First-principles data

tetragonal NaBH4 [P42/nmc]
functional: vdW-DF3-opt2
bulk modulus: 22 GPa
measured: bulk modulus 22.2 GPa (tetragonal)

wolframite-type MgMoO4
functional: r2SCANh
electronic permittivity: 4.27

B1 BaO
functional: r2SCAN meta-GGA
lattice constant a: 5.544 Å
measured: a = 5.52 Å (sodium chloride structure, 298 K)

Ce3Pd3Bi4 [I-43d]
functional: optB88-vdW
volume: 25.4 Å³/atom

NiSO4 [Cmcm]
functional: RPBE
volume: 11.7 Å³/atom
measured: volume 10.68 Å³/atom (diffraction)

Yb2Ti2O7 [Fd-3m]
functional: rev-vdW-DF2
volume: 11.6 Å³/atom
measured: volume 11.68 Å³/atom (diffraction)

Pb2O3 [P21/c], on the r2SCAN structure
functional: G0W0 from HSE06
calculated band gap: 2.52 eV

marcasite-type RuP2 [Pnnm]
functional: BLYP
volume: 15.6 Å³/atom
measured: volume 14.42 Å³/atom (diffraction)

AgBiP2S6 [P-1]
functional: OFR2
formation energy: -0.30 eV/atom

InSb2Se4Br [C2/m], on the r2SCAN+rVV10 structure
functional: evGW0
calculated band gap: 1.77 eV
measured: band gap 1.35 eV (UV-vis diffuse reflectance)

diamond-cubic Ge [Fd-3m]
functional: DFT-LDA
elastic constant C33: 122 GPa
elastic constant C44: 63.5 GPa
elastic constant C66: 63.5 GPa
measured: C44 67.1 GPa (diamond structure)

L21 Pd2ZrAl
functional: HSE06+D3
lattice constant a: 6.319 Å
measured: a = 6.406 Å (polycrystal, powder XRD)